Simulation summary

CsCl-type ScAl / revPBE / volume 19.7 Å³/atom
Ca2Ge (space group Pnma) / LDA / volume 25.6 Å³/atom; vs lab value: Ca2Ge (P63mc): volume = 31.39 Å³/atom (diffraction)